DFT results

* AgBa2Cu (P-1): r²SCAN lattice constant a 4.709 angstrom, b-axis lattice constant 6.753 angstrom, unit-cell parameter c 9.302 angstrom
* Sc4Rh2CoPd (R-3m): r²SCAN lattice constant a 4.537 angstrom, unit-cell parameter c 22.19 angstrom
* GaRu2V (Fm-3m): r²SCAN lattice constant a 5.973 angstrom, density 10.06 g/cm³, avg. NN distance rNN 2.587 angstrom, minimum interatomic distance 2.587 angstrom; vs experimental value: a = 5.989 Å
* Hf5Ru3 (P4/mmm), substitutional Pd impurity at the Ru site (site 1 of 2), 1 out of 12: r²SCAN lattice constant a 3.244 angstrom, unit-cell parameter c 13.74 angstrom, ⟨dNN⟩ (dopant site, 8-fold coordination) 2.837 angstrom, relative change in mean atomic volume 0.440 %
* AlCoCu (F-43m), substitutional Zn impurity at the Cu site, 1 out of 8: PBEsol lattice constant a 5.480 angstrom, ⟨dNN⟩ (dopant site, 8-fold coordination) 2.407 angstrom, relative change in mean atomic volume 0.852 %
* double perovskite Ba2LuO6Ta, substitutional Mo impurity at the Ta site, 1 out of 4: r²SCAN lattice constant a 8.371 angstrom, ⟨dNN⟩ (dopant site, 6-fold coordination) 1.979 angstrom, relative change in mean atomic volume -0.482 %
* As4CuLa2Ni3 (P-4m2), substitutional Pt impurity at the Cu site, 1 out of 4: r²SCAN lattice constant a 4.280 angstrom, unit-cell parameter c 9.496 angstrom, ⟨dNN⟩ (dopant site, 4-fold coordination) 2.550 angstrom, relative change in mean atomic volume 0.560 %
* NbRhCuIn (F-43m): r²SCAN lattice constant a 6.321 angstrom
* HgPbSSe (P3m1): r²SCAN lattice constant a 4.291 angstrom, unit-cell parameter c 7.173 angstrom
* Al5Ba5Si (P-6m2), substitutional Sr impurity at the Ba site (5-fold site), 1 out of 15: r²SCAN lattice constant a 5.994 angstrom, unit-cell parameter c 11.02 angstrom, ⟨dNN⟩ (dopant site, 5-fold coordination) 3.434 angstrom, relative change in mean atomic volume -0.951 %
* BaMgPdZn (R3m): r²SCAN lattice constant a 4.635 angstrom, unit-cell parameter c 17.11 angstrom
* Sr2ScBiO6 (P21/c), Y substituting for Sr, 1 in 8: r²SCAN lattice constant a 5.763 angstrom, b-axis lattice constant 5.865 angstrom, unit-cell parameter c 10.02 angstrom, ⟨dNN⟩ (dopant site, 8-fold coordination) 2.511 angstrom, relative change in mean atomic volume 0.241 %
* Co4Ni15Pt (P4/mmm): r²SCAN lattice constant a 3.561 angstrom, unit-cell parameter c 17.16 angstrom
* A15 IrNb3, substitutional Sn impurity at the Ir site, 1 out of 8: r²SCAN lattice constant a 5.167 angstrom, ⟨dNN⟩ (dopant site, 12-fold coordination) 2.930 angstrom, relative change in mean atomic volume 1.011 %
* Mg3S2Se (Cm): HSE06 lattice constant a 7.042 angstrom, b-axis lattice constant 12.20 angstrom, unit-cell parameter c 7.046 angstrom, density 2.512 g/cm³, avg. NN distance rNN 2.467 angstrom, angle β between the conventional lattice vectors a and c 109.4 deg
* CdSe4Zn3 (Amm2), substitutional Te impurity at the Se site (next to 2 Cd and 2 Zn), 1 out of 16: r²SCAN lattice constant a 4.094 angstrom, b-axis lattice constant 8.237 angstrom, unit-cell parameter c 11.65 angstrom, ⟨dNN⟩ (dopant site, 4-fold coordination) 2.660 angstrom, relative change in mean atomic volume 1.473 %
* L21 InNi2Sc, substitutional Nb impurity at the Sc site, doped with 25% niobium: r²SCAN lattice constant a 6.207 angstrom, ⟨dNN⟩ (dopant site, 8-fold coordination) 2.599 angstrom, relative change in mean atomic volume -0.668 %
* GeLa5Rh2 (Fmmm): r²SCAN lattice constant a 11.35 angstrom, b-axis lattice constant 11.37 angstrom, unit-cell parameter c 13.57 angstrom
* beta-KSiH3 (Pnma), Ge substituting for Si, 1 in 8: HSE06 lattice constant a 8.855 angstrom, b-axis lattice constant 5.423 angstrom, unit-cell parameter c 6.879 angstrom, ⟨dNN⟩ (dopant site, 3-fold coordination) 1.608 angstrom, relative change in mean atomic volume 0.667 %
* AuCaGa6 (P4/mmm): r²SCAN lattice constant a 4.384 angstrom, unit-cell parameter c 8.108 angstrom
* 2H-ScCuO2 (P63/mmc), Ir substituting for Cu, 1 in 8: r²SCAN lattice constant a 3.222 angstrom, unit-cell parameter c 11.42 angstrom, ⟨dNN⟩ (dopant site, 2-fold coordination) 1.892 angstrom, relative change in mean atomic volume 0.957 %
* In2S3 (R-3c), substitutional Na impurity at the In site, 1 out of 12: r²SCAN lattice constant a 6.597 angstrom, unit-cell parameter c 17.99 angstrom, ⟨dNN⟩ (dopant site, 6-fold coordination) 2.805 angstrom, relative change in mean atomic volume 1.253 %
* Ti2CrCoPt2Al2 (P-4m2), Mn substituting for Pt (site 1 of 2), 1 in 8: r²SCAN lattice constant a 4.262 angstrom, unit-cell parameter c 6.095 angstrom, ⟨dNN⟩ (dopant site, 8-fold coordination) 2.590 angstrom, relative change in mean atomic volume -0.744 %
* S3Se5Zn8 (R3m): HSE06 lattice constant a 3.958 angstrom, unit-cell parameter c 77.58 angstrom